formula	space group	system	functional	remark	result	observed
BrCe2ClSe2	#115	-	DFT (LDA)	-	maximum local spin moment 0.893 μ_B	-
1T-HfS2	#164	ε_[0001] = -1%, uniaxial	rev-vdW-DF2	-	cell volume per atom 22 A^3/atom	-
Co-Cu compound Co5Cu4	#139	-	PET-OMat-S (machine-learned potential)	-	formation enthalpy 0.1 eV/atom	-
AlBGa3N5	#160	-	DFT-PBEsol	-	calculated minimum direct energy gap 2.410 eV	-
wurtzite PoZn	-	(0001) biaxial strain, ε = +2%	r2SCAN0	-	cell volume per atom 32 A^3/atom	unstrained PoZn (F-43m): volume 31.39 Å³/atom (diffraction)
pyrite N2Pt	-	(001) biaxial strain, ε = +0.8%	DFT (LDA)	doubtful	hole eff. mass (directional harmonic avg.) 0.253 m_0	-
Ru2AgNiAl4	P4mm	-	PET-OMat-S (machine-learned potential)	-	G_VRH 65.09 GPa; aggregate Young's modulus Y (VRH) 169.2 GPa; single-crystal elastic constant C11 234.9 GPa; single-crystal elastic constant C12 104.1 GPa; single-crystal elastic constant C13 116.8 GPa; single-crystal elastic constant C33 149.8 GPa	-
strontium niobium fluoride SrNbF6	#225	ε_[110] = -3.6%, uniaxial	DFT-r2SCAN	doubtful: two programs disagree under PBEsol	index of refraction at 193 nm 1.728	-
rubidium iron oxide Rb3FeO4	#139	-	DFT-HSE06	-	calculated energy gap 1.2 eV	-
magnesium manganese oxide Mg3MnO4	#47	-	DFT-PBEsol	-	element-resolved orbital moment for the most magnetic element -0.001 μ_B; polycrystalline Poisson's ratio ν (Hill average) 0.240; longitudinal wave speed cL in a polycrystal 8.490 km/s; transverse sound velocity vt of the polycrystalline aggregate 4.967 km/s; Debye temperature (elastic) 769.9 K	-
Hf-Co-Cu compound Hf4Co2Cu	#166	ε_[0001] = -2.4%, uniaxial	DFT-r2SCAN	-	lattice parameter along the a axis 4.469 angstrom; lattice parameter c 20.77 angstrom; crystallographic density Dx 12.42 g/cm^3; mean NN distance 2.600 angstrom; shortest Co–neighbor distance in the first coordination shell 2.542 angstrom; longest Co–neighbour distance in the first coordination sphere 3.081 angstrom	-
Y-Pt-Pd compound Y2Pt3Pd3	#47	-	DFT-PBEsol	-	cell volume per atom 17 A^3/atom	-
chromium tin sulfide Cr4SnS8	#216	AFM ↑↑↓↓	DFT (LDA)	-	magnetic moment 0.0 μB per atom	-
BiCa2CdP	#36	ε_[100] = -0.75%, uniaxial	GW (G0W0 from r2SCAN)	-	calculated minimum direct energy gap 1.030 eV	-
tungsten molybdenum oxide WMoO4	#38	-	DFT-HSE06	-	calculated energy gap 1.3 eV	-
As2BaMnO8	#12	-	DFT-r2SCAN	-	magnetic moment 0.2 μB per atom	-
CSiTa3	#63	-	DFT (LDA)	-	electronic DOS in a window of about ±0.2 eV centered on the Fermi energy 0.417 states/eV per atom	-
C6H12Cl2HgN4Te3	#2	-	rVV10	-	CBM effective mass 1.22 m_0	-
palladium platinum boride PdPtB	#10	(001) biaxial strain, ε = +2.25%	DFT-HSE06	-	calculated energy gap 0.0 eV	-
indium gallium antimonide In5GaSb6	#156	-	DFT-PBEsol	-	calculated energy gap 0.0 eV	-
rubidium potassium copper arsenide Rb2KCu3As2	#166	-	DFT-PBEsol	-	single-crystal elastic constant C13 18.24 GPa; single-crystal elastic constant C33 48.45 GPa; single-crystal elastic constant C44 11.07 GPa; 50th-percentile optical transition energy 3.275 eV; polycrystalline Poisson's ratio ν (Hill average) 0.343; longitudinal wave speed cL in a polycrystal 2.892 km/s	-
palladium niobium sulfide PdNb2S6	#12	uniaxial ε_[010] = +2%, ε⊥ = 0	r2SCAN+D3(BJ)	-	mean NN distance 2.405 angstrom; shortest Pd–neighbor distance in the first coordination shell 2.327 angstrom; longest Pd–neighbour distance in the first coordination sphere 2.340 angstrom	-
cesium palladium hydride Cs2PdH6	#225	-	DFT-PBEsol	-	G_VRH 5.52 GPa; aggregate Young's modulus Y (VRH) 14.56 GPa; single-crystal elastic constant C11 20.68 GPa; single-crystal elastic constant C12 9.71 GPa; single-crystal elastic constant C44 5.55 GPa	-
calcium magnesium titanium oxide CaMgTi4O10	#38	uniaxial ε_[001] = +1%, ε⊥ = 0	DFT-r2SCAN	-	hole eff. mass (directional harmonic avg.) 2.354 m_0; ΔE vs. the undeformed cell 0.539 meV/atom; axial stress under uniaxial loading (tensile positive) 1.226 GPa	-